Formula & Space group & Case & Method & Remark & Result & measured \\
\hline
La$_{2}$ScSn$_{2}$ intermetallic & Immm, No. 71 & - & hybrid DFT (HSE06) & - & calculated bandgap energy 0.00 eV & - \\
Ti$_{7}$Bi intermetallic & I4/mmm, No. 139 & (110) biaxial strain, ε = +3% & rMS-RPBEl & - & mean density of states in a window of roughly ±0.2 eV centred on E$_{F}$ 1.192 states/eV per atom & - \\
Ga5Al2As5Sb2 & R3m & - & vdW-DF-cx & doubtful: it includes the strain energy of another functional's geometry & ΔE$_{f}$ -0.27 eV atom⁻¹ & - \\
Ni$_{2}$AuAl$_{4}$ intermetallic & R-3m, No. 166 & - & DFT (r2SCAN) & - & mean atomic volume 15.6 Å^3/atom & - \\
Ti3NbMn4 & Fmmm & - & DFT (PBEsol) & - & mean density of states in a window of roughly ±0.4 eV centred on E$_{F}$ 1.030 states/eV per atom & - \\
cadmium selenide (CdSe) & P6$_{3}$/mmc, No. 194 & input structure in space group C2/m & rSCAN & doubtful: it includes the strain energy of another functional's geometry & ΔE$_{f}$ -0.65 eV atom⁻¹ & CdSe (hexagonal, P63mc): formation enthalpy = -136 kJ/mol \\
PtPd$_{2}$Tl intermetallic & P4/mmm, No. 123 & - & optB88-vdW & - & bulk modulus B$_{0}$ 143 GPa & - \\
LaAu$_{2}$Cu$_{2}$ intermetallic & I4/mmm, No. 139 & - & GAM & doubtful: it relaxed to a cell whose proportions differ from the given one's by over 8% & mean atomic volume 21.7 Å^3/atom & - \\
Co5Al4Si & P4/mmm & - & DFT (r2SCAN) & - & mean atomic volume 11.1 Å^3/atom & - \\
barium silver nitride (BaAgN) & C2/c, No. 15 & under uniaxial strain of +2.4% in the [010] direction & PET-MAD-S 1.6 (machine-learned potential) & - & mean atomic volume 22.8 Å^3/atom & - \\
Pt2CoPdNi4Si4 & Pmm2 & - & hybrid DFT (HSE06) & - & calculated bandgap energy 0.00 eV & - \\
CH$_{6}$N$_{3}$O$_{4}$Re & P-1, No. 2 & external pressure of 2 GPa & rVV10 & - & energy at which optical absorption first reaches 10 per micrometre 3.991 eV; reflectance R at λ = 589 nm 12.86 %; refractive index at 589 nm 2.118; optical constant k at λ = 589 nm 0.000; refractive index at 193 nm 1.843; optical constant k at λ = 193 nm 1.079 & - \\
beryllium cadmium mercury telluride (BeCdHgTe$_{3}$) & P3m1, No. 156 & - & DFT (PBEsol) & - & mean atomic volume 30.2 Å^3/atom & - \\
VMo$_{3}$S$_{7}$Se & Cm, No. 8 & under uniaxial strain of -1% in the [001] direction & HSE06+D3(BJ) & - & mean density of states in a window of roughly ±0.4 eV centred on E$_{F}$ 0.193 states/eV per atom; elastic strain energy 1.257 meV per atom; uniaxial stress σ (positive in tension) -2.403 GPa & - \\
titanium bismuth antimonide (Ti$_{2}$BiSb$_{3}$) & Fmm2, No. 42 & - & DFT (r2SCAN) & - & ΔE$_{f}$ -0.35 eV atom⁻¹ & - \\
CoAu$_{2}$Cu$_{3}$Sn$_{6}$ intermetallic & P3m1, No. 156 & - & DFT (PBEsol) & - & mean atomic volume 19.2 Å^3/atom & - \\
Mn$_{3}$Ir$_{4}$ intermetallic & I4/mmm, No. 139 & - & PBEsol+DMFT & - & largest paramagnetic-state d-shell local moment at long times 0.977 μB; largest instantaneous d-shell magnetic moment 2.304 μB; effective mass enhancement 1.810 & - \\
rubidium chromium telluride (Rb$_{3}$CrTe$_{4}$) & I-43m, No. 217 & (001) biaxial strain, ε = -1.5% & DFT (r2SCAN) & - & mean atomic volume 41.0 Å^3/atom & - \\
Ti2ZnN & P63/mmc & -1% biaxial strain in the (0001) plane & DFT (r2SCAN) & - & lattice constant a 2.978 Å; c 13.42 Å; mass density 5.641 g/cm³; average distance from each atom to its closest neighbor 2.249 Å; shortest N nearest-neighbour distance 2.065 Å; largest N–ligand distance in the first coordination shell 2.065 Å & - \\
orthorhombic perovskite CdTiO$_{3}$ & Pnma, No. 62 & under uniaxial strain of -0.8% in the [001] direction & DFT (PBEsol) & - & mean atomic volume 10.9 Å^3/atom & unstrained CdTiO3 (Pna21): volume = 11.03 Å³/atom (diffraction) \\
FeRuGa intermetallic & Cm, No. 8 & - & DFT (PBEsol) & not the ground state & mean atomic volume 12.6 Å^3/atom & - \\
Pb3Zn2S5 & I4/mmm & - & MACE-MPA-0 (machine-learned potential) & - & softest optical mode frequency at q = 0 (negative if unstable) -170.5 cm⁻¹ & - \\
RbCaClBr$_{2}$ & Cmcm, No. 63 & - & PET-MAD-S 1.6 (machine-learned potential) & - & bulk modulus B$_{0}$ 21 GPa & - \\
Bi$_{2}$InSe$_{4}$Cl & C2/m, No. 12 & - & DFT (r2SCAN) & doubtful: it relaxed to a cell whose proportions differ from the given one's by over 8%; without LO-TO splitting & top zone-centre optical mode 196 cm⁻¹ & - \\
ZrNb2ReS8 & P3m1 & +2.25% shear strain between [1-100] and [11-20] & rev-vdW-DF2 & - & mean density of states in a window of roughly ±0.4 eV centred on E$_{F}$ 0.598 states/eV per atom; elastic strain energy 0.798 meV per atom; stress in shear 0.714 GPa & - \\
AgCuBi$_{2}$O$_{2}$S$_{2}$ & P-4m2, No. 115 & - & G0W0+BSE & - & median optical transition energy 4.247 eV & - \\
rocksalt KCl & - & - & SevenNet-0 (machine-learned potential) & - & mean atomic volume 32.3 Å^3/atom & volume = 30.94 Å³/atom (diffraction) \\
In4Hf2GeO12 & P1 & on the lattice of In4Hf2SnO12 & DFT (r2SCAN) & doubtful & directional harmonic mean hole mass ⟨1/m$_{h}$*⟩⁻¹ 5.383 m_e & - \\
La$_{2}$Ir$_{4}$GeSi$_{3}$ & P-4m2, No. 115 & - & N12 & - & mean atomic volume 17.3 Å^3/atom & - \\
palladium lead arsenide (Pd$_{5}$PbAs) & P4/mmm, No. 123 & - & DFT (PBEsol) & - & mean density of states in a window of roughly ±0.2 eV centred on E$_{F}$ 0.453 states/eV per atom & - \\
ScRh$_{4}$In$_{3}$ intermetallic & Pmmm, No. 47 & under uniaxial strain of +3% in the [010] direction & LAK & - & mean density of states in a window of roughly ±0.2 eV centred on E$_{F}$ 0.315 states/eV per atom & - \\
inverse Heusler Mn$_{2}$CoGe & - & +3.6% strain along [110], no Poisson relaxation & DFT (PBEsol) & doubtful & average distance from each atom to its closest neighbor 2.438 Å; shortest Mn nearest-neighbour distance 2.436 Å; largest Mn–ligand distance in the first coordination shell 2.514 Å & - \\